Computed values

AgAu<sub>3</sub>Li<sub>4</sub>S<sub>4</sub> in C2/m, No. 12 | r2SCAN (remark: without LO-TO splitting) | top optical phonon: 402 cm-1
BeSeTe<sub>4</sub>Zn<sub>4</sub> in Imm2, No. 44, biaxially strained by +1% in the (100) plane | r2SCAN (remark: without LO-TO splitting) | top optical phonon: 458 cm-1
GeMoSi<sub>3</sub>W in P4/mmm, No. 123 | PET-OMAD-S (machine-learned potential) (remark: without LO-TO splitting) | top optical phonon: 419 cm-1
N<sub>4</sub>NbTiV<sub>2</sub> in P3m1, No. 156 | PBEsol (remark: without LO-TO splitting) | top optical phonon: 690 cm-1
Ag<sub>2</sub>Cu in I4/mmm, No. 139 | SevenNet-l3i5 (machine-learned potential) (remark: without LO-TO splitting) | top optical phonon: 170 cm-1
InGa3AlP5 in R3m, on the lattice of InGa3AlAs5 | r2SCAN (remark: without LO-TO splitting) | top optical phonon: 401 cm-1
quartz-type GeO<sub>2</sub>, biaxially strained by +1.5% in the (0001) plane | r2SCAN (remark: without LO-TO splitting) | top optical phonon: 947 cm-1; vs measured: unstrained GeO2 (P3121): highest zone-centre phonon 960 cm⁻¹ (Raman)
Hf<sub>2</sub>OSi in P6<sub>3</sub>/mmc, No. 194 | HSE06 (remark: without LO-TO splitting) | top optical phonon: 464 cm-1
C<sub>3</sub>Mo<sub>2</sub>NbW<sub>3</sub> in P3m1, No. 156 | PET-MAD-S 1.6 (machine-learned potential) (remark: without LO-TO splitting) | top optical phonon: 618 cm-1
pseudocubic P<sub>4</sub>Si<sub>3</sub> in P-43m, No. 215 | MACE-MPA-0 (machine-learned potential) (remark: without LO-TO splitting) | top optical phonon: 439 cm-1; vs measured: P4Si3 (P-43m): highest zone-centre phonon 494 cm⁻¹ (nanostructure, infrared absorption)
CaMg<sub>2</sub>Pt<sub>3</sub> in P4/mmm, No. 123 | r2SCAN (remark: without LO-TO splitting) | top optical phonon: 321 cm-1
Al<sub>2</sub>GaNP<sub>2</sub> in P3m1, No. 156 | PBEsol (remark: without LO-TO splitting) | top optical phonon: 574 cm-1
Sr2CdAsSb in Cmc21, +1.5% biaxial strain in the (010) plane, other dimensions held | r2SCAN (remark: without LO-TO splitting) | top optical phonon: 159 cm-1
Ga<sub>3</sub>GeMg<sub>6</sub>Si<sub>2</sub> in C2, No. 5, biaxially strained by -1.6% in the (001) plane | PET-OMAD-S (machine-learned potential) (remark: without LO-TO splitting) | top optical phonon: 336 cm-1
Mo<sub>2</sub>NbSe<sub>2</sub>Te<sub>4</sub> in P3m1, No. 156 | rVV10 (remark: without LO-TO splitting) | top optical phonon: 271 cm-1
As<sub>2</sub>Nb<sub>3</sub>P<sub>2</sub>Ta in Cm, No. 8, biaxially strained by -3.6% in the (001) plane | PBEsol (remark: without LO-TO splitting) | top optical phonon: 424 cm-1